Computed values

LDA predicts that cubic manganese monogermanide (space group P2_13, No. 198) has a total magnetic moment per atom of 1.0 μB per atom. Measurements on it find a saturation moment per atom of 1 μB (cubic B20 (FeSi type), ceramic, high-field magnetisation).
revPBE+U gives rhombohedral manganous sulfide (space group R-3m, No. 166) (uniaxial ε_[0001] = +1.6%, ε_⊥ = 0) a total magnetic moment per atom of 0.0 μB per atom.
r2SCAN predicts that trigonal VSnS4 (vanadium tin sulfide) (space group P3m1, No. 156) has a total magnetic moment per atom of 0.2 μB per atom.
PBEsol predicts that Heusler-type trimanganese silicide (remark: doubtful) has a total magnetic moment per atom of 0.3 μB per atom.
PBE predicts that tetragonal intermetallic Fe2Ni (space group I4/mmm, No. 139) has a total magnetic moment per atom of 1.9 μB per atom.
PBE gives monoclinic intermetallic Fe2Co3Ni (space group Cm, No. 8) a total magnetic moment per atom of 1.8 μB per atom.
r2SCAN gives FeRhNi2 (space group P3m1) a total magnetic moment per atom of 1.3 μB per atom.
PBE gives Fe3Co2Ni (space group Cmmm) (-2% biaxial strain in the (001) plane) a total magnetic moment per atom of 2.0 μB per atom.
r2SCAN gives Ba3LuCrO6 (space group R-3c) a total magnetic moment per atom of 0.0 μB per atom.
PBEsol predicts that hexagonal manganese monotelluride (space group P6_3/mmc, No. 194) (+1.2% equibiaxial strain in (0001)) has a total magnetic moment per atom of 0.0 μB per atom.
PBE gives rhombohedral AsFeNi2O6 (space group R3, No. 146) a total magnetic moment per atom of 0.5 μB per atom.
PBEsol predicts that monoclinic Co8GeSi7 (space group Pm, No. 6) has a total magnetic moment per atom of 0.0 μB per atom.
PBEsol predicts that hexagonal intermetallic TiNiTl (space group P-62m, No. 189) has a total magnetic moment per atom of 0.1 μB per atom.
PBEsol predicts that Ti2Ta2Co5Ni (space group P4mm) (+2% uniaxial strain along [001]) has a total magnetic moment per atom of 0.4 μB per atom.
PBE+U gives rhombohedral V3NO7 (space group R3m, No. 160) a total magnetic moment per atom of 0.5 μB per atom.
PBE predicts that orthorhombic VNiGe (vanadium nickel germanide) (space group Pnma, No. 62) has a total magnetic moment per atom of 0.0 μB per atom.
PBE predicts that VRuSi (space group P-62m) (on the lattice of MoRuSi) has a total magnetic moment per atom of 0.2 μB per atom.
revPBE predicts that MgCrPBr (space group Pmm2) (+1.5% shear strain between [010] and [001]) has a total magnetic moment per atom of 1.0 μB per atom.
mBJ predicts that orthorhombic Na2CoGeO4 (space group Pmn2_1, No. 31) (collinear AFM, moments changing sign from one (001) plane to the next) has a total magnetic moment per atom of 0.0 μB per atom.
WC gives cubic intermetallic Co2FeAl (space group Fm-3m, No. 225) a total magnetic moment per atom of 1.2 μB per atom. When it is measured, the saturation moment per atom is 1.38 μB.
PBE+U gives tetragonal Li2CrF6 (lithium chromium fluoride) (space group P4_2/mnm, No. 136) (under uniaxial strain of +1% in the [001] direction) a total magnetic moment per atom of 0.2 μB per atom.
r2SCAN predicts that orthorhombic Ag2Mn2Ge2O7 (space group Ama2, No. 40) has a total magnetic moment per atom of 0.0 μB per atom.
PBE gives tetragonal TaVSe5 (tantalum vanadium selenide) (space group I4mm, No. 107) a total magnetic moment per atom of 0.1 μB per atom.
PBE predicts that tetragonal Ni2SeO (space group P4/mmm, No. 123) (pressurized to 2.5 GPa) (remark: doubtful) has a total magnetic moment per atom of 0.3 μB per atom.